Crystal & Space group & System & Functional & Remark & Result & experiment \\
\hline
LiSn4Se8 & C2/m & - & DFT (r2SCAN) & - & magnetization M 0.0 μB/atom & - \\
orthorhombic Cs₂SnO₃ & Cmc2₁ & - & hybrid DFT (HSE06) & - & computed E_gap 3.7 eV & - \\
rhombohedral Y₂Te₃ & R3̄m & - & DFT (r2SCAN) & - & bulk elastic modulus 19 GPa & - \\
monoclinic Hf₃Ge₂SiO₁₂ & C2/c & - & DFT (r2SCAN) & - & shear modulus of elasticity 107 GPa; Young modulus 279 GPa & - \\
X2-Y2SiO5 & C2/c & (31-2) surface & DFT (r2SCAN) & - & surface energy 1.3 J/m2 & - \\
face-centered cubic Pb & - & - & DFT (r2SCAN) & - & magnetization M 0.0 μB/atom & - \\
K3Na(SeO4)2 & C2/c & - & hybrid DFT (HSE06) & - & computed E_gap 6.0 eV & - \\
Nb2RuIrAu2 & P2/m & - & DFT (PBEsol) & - & computed E_gap 0.0 eV & - \\
trigonal Ga₂Al₄O₉ & P3c1 & neutral oxygen-site vacancy, at the O-rich extreme & hybrid DFT (HSE06) & - & formation energy 5.6 eV & - \\
cubic Rb₂Pb₂O₃ & I2₁3 & - & DFT (r2SCAN) & - & crystal density 6.25 g cm⁻³; energy above the lowest-energy combination of other phases -58 meV/atom; cohesive energy per atom 3.63 eV/atom & - \\
orthorhombic NaSr₂Y₃Ag₃Te₉ & Pnma & (100)-oriented surface & DFT (r2SCAN) & - & E_vac − E_F 5.2 eV & - \\
tetragonal Nd₂ScSi₂ & P4/mbm & - & DFT (r2SCAN) & 4f moments left out & magnetization M 0.1 μB/atom & - \\
monoclinic SrAgVO₄ & P2₁/c & - & the study of doping limits (r2SCAN, against HSE06's band edges) & - & n-type doping limit (E_CBM − E_F) 2.09 eV & - \\
brownmillerite Ba₂In₂O₅ & - & - & r2SCANh & - & computed minimum direct energy gap 2.13 eV; crystal density 6.38 g cm⁻³; energy above the lowest-energy combination of other phases 0 meV/atom & optical gap 2.94 eV (at an unstated temperature, by diffuse reflectance spectroscopy, on a polycrystal) \\
EuTiO3 & I4/mcm & - & DFT (r2SCAN) & - & enthalpy of formation -3.5 eV/atom & - \\
cubic Mg₃Ga₈Al₂Sn₃P₁₆ & P23 & - & DFT (r2SCAN) & - & enthalpy of formation -0.5 eV/atom & - \\
tetragonal Y₂Zn₂S₅ & P4̄m2 & - & hybrid DFT (HSE06) & - & computed minimum direct energy gap 1.68 eV & - \\
rhombohedral NaTi₃C₂O₂ & R3̄m & - & DFT (r2SCAN) & - & crystal density 4.48 g cm⁻³; energy above the lowest-energy combination of other phases -14 meV/atom; cohesive energy per atom 6.41 eV/atom; density of states at the Fermi level 0.14 per eV per atom & - \\
triclinic GdAgHg₇Cd₃Te₄Se₈ & P1 & - & r2SCAN+rVV10 & the magnetic order is undecided & magnetization M 0.3 μB/atom & - \\
rhombohedral TaSeS & R3m & - & r2SCAN+rVV10 & - & crystal density 7.74 g cm⁻³; energy above the lowest-energy combination of other phases 4 meV/atom; density of states at the Fermi level 0.52 per eV per atom & - \\
tetragonal LiBaMgGaSiN₄ & I4̄ & - & r2SCAN+rVV10 & - & V/N 12 Å³ per atom & - \\
monoclinic FeNiSi₂ & P2₁ & - & DFT (r2SCAN) & - & shear modulus of elasticity 127 GPa; Young modulus 315 GPa & - \\
BaCHF2 & P-1 & - & r2SCAN+rVV10 & - & shear modulus of elasticity 24 GPa; Young modulus 62 GPa & - \\
trigonal Bi₂Mg₆O₉ & P3̄ & - & DFT (r2SCAN) & - & magnetization M 0.0 μB/atom & - \\
orthorhombic Ti₄GaGe & Pmma & - & DFT (r2SCAN) & - & crystal density 5.86 g cm⁻³; energy above the lowest-energy combination of other phases 29 meV/atom; cohesive energy per atom 4.78 eV/atom; density of states at the Fermi level 0.81 per eV per atom & - \\
cubic SnWO₄ & P2₁3 & - & DFT (r2SCAN) & - & V/N 17 Å³ per atom & SnWO4 (Pnna): volume 13.65 Å³/atom (diffraction) \\
Na2Ir2O7 & I41md & (213) surface & DFT (r2SCAN) & - & surface energy 1.0 J/m2 & - \\
BaAlSi & P-6m2 & - & DFT (r2SCAN) & - & surface energy of the most stable facet and termination 0.57 J/m2; WF of the most easily formed facet in its most stable termination 2.85 eV & - \\
rhombohedral K₆LaIrTa₆O₂₁ & R3̄ & - & r2SCANh & - & V/N 13 Å³ per atom & - \\
trigonal ThTe₂ & P3̄m1 & start: r²SCAN & GW (G₀W₀@r2SCAN) & - & computed E_gap 2.1 eV & - \\
hexagonal Pd₃Pt₃Pb₂Si & P6̄2m & - & DFT (r2SCAN) & - & shear modulus of elasticity 36 GPa; Young modulus 99 GPa & - \\
hexagonal Li₂BeMo₂Si₃N₈ & P6₃/mmc & - & r2SCAN+rVV10 & - & mean linear thermal expansion coefficient at 300 K within the full quasi-harmonic approximation (r2SCAN) 6.4 10⁻⁶/K; absolute ratio of negative- to positive-Grüneisen mode contributions to thermal expansion at 300 K, calculated with r²SCAN 0.00 % & - \\